At the SevenNet-l3i5 (machine-learned potential) level, ordered Zn0.5Cd0.5In2O4 (F-43m) shows a shear modulus (VRH average) of 49.79 GPa, a VRH Young's modulus of 133.3 GPa, a highest Gamma-point phonon wavenumber of the calculated cell of 591.2 cm-1, a mixing energy relative to CdIn2O4 and ZnIn2O4 in the Fd-3m structure of 8.273 meV per atom, a ν_VRH of 0.338 and a speed of sound (longitudinal, polycrystalline) of 5.586 km s⁻¹.
At the PET-OMAD-S (machine-learned potential) level, La4PN3 (Pm-3m) shows a shear modulus (VRH average) of 47.79 GPa, a VRH Young's modulus of 128.8 GPa, a highest Gamma-point phonon wavenumber of the calculated cell of 277.1 cm-1, a ν_VRH of 0.348, a speed of sound (longitudinal, polycrystalline) of 5.711 km s⁻¹ and an isotropic aggregate V_S of 2.758 km s⁻¹.
According to PET-OMat-S (machine-learned potential), MgTiCu2 (P4/mmm) has a shear modulus (VRH average) of 39.74 GPa, a VRH Young's modulus of 103.5 GPa, a single-crystal elastic constant C11 of 113.1 GPa, a single-crystal elastic constant C12 of 80.07 GPa, a single-crystal elastic constant C13 of 68.38 GPa and a single-crystal elastic constant C33 of 127.0 GPa.
At the PET-OMAD-S (machine-learned potential) level, Ti2TaMo3 (Cmmm) shows a shear modulus (VRH average) of 47.56 GPa and a VRH Young's modulus of 131.4 GPa.
At the DFT (PBE) level, ordered Al0.5In0.5Sb (P-4m2) shows a shear modulus (VRH average) of 23.77 GPa, a VRH Young's modulus of 60.27 GPa, a mixing energy relative to InSb and AlSb in the F-43m structure of 11.60 meV per atom, a ν_VRH of 0.268, a speed of sound (longitudinal, polycrystalline) of 3.936 km s⁻¹ and an isotropic aggregate V_S of 2.217 km s⁻¹.
According to PET-OMAD-S (machine-learned potential), Al3PAs2 (I-4m2) has a shear modulus (VRH average) of 37.45 GPa, a VRH Young's modulus of 95.77 GPa, a single-crystal elastic constant C11 of 130.8 GPa, a single-crystal elastic constant C12 of 30.87 GPa, a single-crystal elastic constant C13 of 55.27 GPa and a single-crystal elastic constant C33 of 104.8 GPa.
At the MACE-MPA-0 (machine-learned potential) level, Ti2Nb2CoRu3 (Fmmm) shows a shear modulus (VRH average) of 48.17 GPa, a VRH Young's modulus of 133.9 GPa and a highest Gamma-point phonon wavenumber of the calculated cell of 239.1 cm-1.
At the PET-MAD-S 1.6 (machine-learned potential) level, ordered Ag2Se0.5Te0.5 (Pc) (remark: doubtful) shows a shear modulus (VRH average) of 11.27 GPa, a VRH Young's modulus of 31.79 GPa, a ν_VRH of 0.411, a speed of sound (longitudinal, polycrystalline) of 3.046 km s⁻¹, an isotropic aggregate V_S of 1.184 km s⁻¹ and a Debye temperature derived from elastic moduli of 142.7 K.
According to MACE-MPA-0 (machine-learned potential), Fe2AsI (P-6m2) has a shear modulus (VRH average) of 21.23 GPa, a VRH Young's modulus of 55.58 GPa, a single-crystal elastic constant C11 of 86.76 GPa, a single-crystal elastic constant C12 of 37.94 GPa, a single-crystal elastic constant C13 of 23.70 GPa and a single-crystal elastic constant C33 of 92.57 GPa.
According to SevenNet-0 (machine-learned potential), ordered In0.5Al0.5ScO3 (R3) has a shear modulus (VRH average) of 73.03 GPa, a VRH Young's modulus of 192.1 GPa, a single-crystal elastic constant C11 of 295.8 GPa, a single-crystal elastic constant C12 of 148.5 GPa, a single-crystal elastic constant C13 of 111.0 GPa and a single-crystal elastic constant C33 of 240.9 GPa.
According to MACE-MPA-0 (machine-learned potential), Cs6Cl5Br (Cmmm) has a shear modulus (VRH average) of 6.88 GPa and a VRH Young's modulus of 17.96 GPa.
According to PET-OMat-S (machine-learned potential), OsFeNi2B4 (Pm) has a shear modulus (VRH average) of 110.2 GPa, a VRH Young's modulus of 291.3 GPa and a highest Gamma-point phonon wavenumber of the calculated cell of 709.1 cm-1.
At the PET-MAD-S 1.6 (machine-learned potential) level, Mg2SnSiN4 (I-4) shows a shear modulus (VRH average) of 86.07 GPa, a VRH Young's modulus of 216.9 GPa, a single-crystal elastic constant C11 of 226.6 GPa, a single-crystal elastic constant C12 of 98.45 GPa, a single-crystal elastic constant C13 of 125.2 GPa and a single-crystal elastic constant C33 of 203.7 GPa.
According to SevenNet-0 (machine-learned potential), Mn3FeTe4 (P-3m1) has a shear modulus (VRH average) of 25.89 GPa, a VRH Young's modulus of 65.91 GPa, a single-crystal elastic constant C11 of 91.68 GPa, a single-crystal elastic constant C12 of 35.55 GPa, a single-crystal elastic constant C13 of 28.64 GPa and a single-crystal elastic constant C33 of 71.12 GPa.
At the PET-OMat-S (machine-learned potential) level, ordered Zn0.4Cd0.6S0.8Te0.2 (I-4m2) shows a shear modulus (VRH average) of 19.34 GPa, a VRH Young's modulus of 51.75 GPa, a single-crystal elastic constant C11 of 85.63 GPa, a single-crystal elastic constant C12 of 27.99 GPa, a single-crystal elastic constant C13 of 45.53 GPa and a single-crystal elastic constant C33 of 70.28 GPa.
At the DFT-LDA level, ordered LiTa0.5Nb0.5O3 (R3) shows a shear modulus (VRH average) of 85.16 GPa, a VRH Young's modulus of 210.8 GPa, a ν_VRH of 0.238, a speed of sound (longitudinal, polycrystalline) of 6.293 km s⁻¹, an isotropic aggregate V_S of 3.692 km s⁻¹ and a Debye temperature derived from elastic moduli of 561.9 K.
At the rigid-ion Morse (force field) level, MgSiO3 (C2/m) shows a shear modulus (VRH average) of 81.20 GPa, a VRH Young's modulus of 205.2 GPa, a highest Gamma-point phonon wavenumber of the calculated cell of 924.2 cm-1, a ν_VRH of 0.264, a speed of sound (longitudinal, polycrystalline) of 8.778 km s⁻¹ and an isotropic aggregate V_S of 4.973 km s⁻¹. In experiments on MgSiO3 (Pnma), the transverse speed of sound is 6.56 km/s (isotropic average of Brillouin elastic constants). In experiments on MgSiO3 (enstatite, Pbca), the Poisson's ratio is 0.22. In experiments on MgSiO3 (perovskite, Pnma), the shear modulus is 177 GPa (298 K, Brillouin scattering) and the longitudinal speed of sound is 10.94 km/s (298 K). In experiments on MgSiO3 (phase not stated), the Young's modulus is 90 GPa (ceramic).
According to PET-OMAD-S (machine-learned potential), ZrTi2N3 (Immm) has a shear modulus (VRH average) of 140.0 GPa, a VRH Young's modulus of 355.6 GPa, a ν_VRH of 0.270, a speed of sound (longitudinal, polycrystalline) of 8.451 km s⁻¹, an isotropic aggregate V_S of 4.744 km s⁻¹ and a Debye temperature derived from elastic moduli of 725.0 K.
According to DFT (PBEsol), Na2H6SeSO10 (P1) has a shear modulus (VRH average) of 12.05 GPa, a VRH Young's modulus of 31.17 GPa, a highest Gamma-point phonon wavenumber of the calculated cell of 3406 cm-1, a mixing energy relative to NaH3SO5 and NaH3SeO5 in the Cc structure of 0.498 meV per atom, a ν_VRH of 0.293 and a speed of sound (longitudinal, polycrystalline) of 4.147 km s⁻¹.
At the PET-OMat-S (machine-learned potential) level, ordered Cd0.5Mg0.25Zn0.25Se0.375Te0.625 (Pm) shows a shear modulus (VRH average) of 15.38 GPa, a VRH Young's modulus of 40.78 GPa, a highest Gamma-point phonon wavenumber of the calculated cell of 272.7 cm-1, a mixing energy relative to Cd4Zn4Se3Te5 and Cd4Mg4Se3Te5 in the Pm structure of 13.23 meV per atom, a ν_VRH of 0.326 and a speed of sound (longitudinal, polycrystalline) of 3.469 km s⁻¹.
According to PET-OMAD-S (machine-learned potential), PtCuAl3 (P3m1) has a shear modulus (VRH average) of 62.28 GPa, a VRH Young's modulus of 159.3 GPa, a single-crystal elastic constant C11 of 195.5 GPa, a single-crystal elastic constant C12 of 85.10 GPa, a single-crystal elastic constant C13 of 63.37 GPa and a single-crystal elastic constant C33 of 271.1 GPa.
At the DFT (PBEsol) level, cubic SrHfO3 (Pm-3m) shows a shear modulus (VRH average) of 104.8 GPa, a VRH Young's modulus of 262.2 GPa, a single-crystal elastic constant C11 of 375.5 GPa, a single-crystal elastic constant C12 of 76.18 GPa, a single-crystal elastic constant C44 of 82.23 GPa and a ν_VRH of 0.252. Measurements on SrHfO3 (orthorhombic perovskite, Pnma) find a shear modulus of 87.9 GPa (ceramic, 298 K, 91% dense, ultrasonic pulse-echo) and a Young's modulus of 220 GPa (ceramic, 298 K, 91% dense, ultrasonic pulse-echo).
At the PET-OMAD-S (machine-learned potential) level, ordered Ta0.5Nb0.5As0.5P0.5 (Imm2) shows a shear modulus (VRH average) of 92.45 GPa and a VRH Young's modulus of 236.2 GPa.
At the PET-OMat-S (machine-learned potential) level, YCo2Au2As2 (Pm) shows a shear modulus (VRH average) of 23.85 GPa and a VRH Young's modulus of 66.25 GPa.